Calculated properties

At the PET-MAD-S 1.6 (machine-learned potential) level, tetragonal HgRb₂F₅ [P4/mmm, tetragonal] shows a bulk elastic modulus of 20 GPa.
According to PBEsol, trigonal Au₄Ge₄BiSb₃ [P3m1, trigonal] has a volume per atom of 21.9 Å^3/atom.
According to r2SCAN, rhombohedral BaTiO3 [R3m] (at 15 GPa) has a cell length a of 5.521 Å, a lattice parameter c of 6.762 Å, a ρ_calc of 6.507 g cm⁻³, a mean NN distance of 2.110 Å, a longest Ti–X distance (X = first-shell neighbor) of 1.956 Å and a relative change in volume ΔV/V_0 of -8.403 %. Experimentally, BaTiO3 (P4mm) at ambient pressure has a density of 5.9 g/cm³ (single crystal, given as specific gravity). Experimentally, BaTiO3 (R3m) at ambient pressure has a = 5.657, c = 6.957 Å (diffraction).
At the PBEsol level, ZnIn4N4S [R3m] (+1% biaxial strain in the (0001) plane) (remark: without LO-TO splitting) shows a maximum zone-center phonon frequency (no LO-TO splitting) of 578 cm⁻¹.
According to TASK, tetragonal YInSc₂N₄ [P4mm, tetragonal] has an electron band mass of 0.35 m_e.
At the HSE06+D3(BJ) level, rhombohedral C₅P₄ [R3c, rhombohedral] (under 1 GPa) (remark: without LO-TO splitting) shows a maximum zone-center phonon frequency (no LO-TO splitting) of 1605 cm⁻¹.
At the PBEsol level, orthorhombic CdHg₃S₂Se₂ [Cmm2, orthorhombic] (remark: without LO-TO splitting) shows a maximum zone-center phonon frequency (no LO-TO splitting) of 262 cm⁻¹.
According to DD-r2SCANH, CaPdO3 [R-3] has a calculated energy gap of 2.97 eV.
At the r2SCAN level, orthorhombic SnInSb₂ [Cmmm, orthorhombic] shows a lowest zone-center optical phonon frequency (negative if imaginary) of -85.77 cm⁻¹.
According to PBEsol, Cs2Na2SeTe [P4mm] has a calculated energy gap of 2.01 eV.
According to r2SCAN, rhombohedral ScKSTe [R3m, rhombohedral] has a mean clamped-ion dielectric constant of 6.578 and a mean long-wavelength refractive index of 2.565.
According to HSE06, monoclinic GaNaSe₂O₈ [C2/m, monoclinic] (remark: without LO-TO splitting) has a maximum zone-center phonon frequency (no LO-TO splitting) of 1018 cm⁻¹.